| compound | space group | case | method | calculated band gap [eV] | experiment |
|---|---|---|---|---|---|
| FeCoB2 | Pmc21, No. 26 | -2.4% biaxial strain in the (001) plane | SCAN | 0.00 | - |
| 1T-tin diselenide | - | - | PBE0 | 1.57 | band gap 1.0 eV |
| tetragonal CsAuI3 | I4/mmm | - | HSE06@PBE | 1.20 | band gap 1.06 eV (powder, optical absorption edge) |
| HgZnSnS4 | I-4, No. 82 | -4.5% uniaxial strain along [110] | HSE06@PBE | 2.03 | - |
| cubic perovskite CaNbO3 | Pm-3m, No. 221 | - | PBEsol | 0.00 | - |
| NbTiMoN3 | Amm2 | -1.6% biaxial strain in the (001) plane | LDA | 0.00 | - |
| La2ZnTiO6 (lanthanum zinc titanate) | Fm-3m, No. 225 | - | PBE+U | 2.58 | La2ZnTiO6 (P21/c): band gap 3.9 eV (powder, diffuse reflectance) |
| SbNiTe3 | C2/m | at 4.5 GPa | rVV10 | 0.00 | - |
| SrTiO3 (strontium titanate) | P4mm, No. 99 | -0.8% biaxial strain in the (001) plane | HSE06 | 3.40 | unstrained SrTiO3 (perovskite, Pm-3m): band gap 3.25 eV (indirect) |
| ReMoS2Te2 | P3m1 | +1.6% biaxial strain in the (0001) plane | PBEsol | 0.00 | - |
| SnGe2SiO8 | Cmm2 | - | HSEsol | 3.99 | - |
| orthorhombic perovskite barium titanate | - | +0.5% biaxial strain in the (001) plane | HSE06 | 3.87 | unstrained BaTiO3 (P4mm): band gap 3.23 eV |
| C15 YFe2 | - | -3% biaxial strain in the (111) plane | PBE | 0.00 | - |
| HfSn2Se6 | - | sheet | optB88-vdW | 0.22 | - |
| NaLaGe2O6 | I-42m, No. 121 | on the lattice of NaLaSn2O6 | HSE06@PBE | 0.86 | - |
| AuAgTe4 | P2/c, No. 13 | -1.5% biaxial strain in the (100) plane | PBEsol | 0.00 | unstrained AuAgTe4 (P2/c): band gap 0 eV (metallic, no gap) |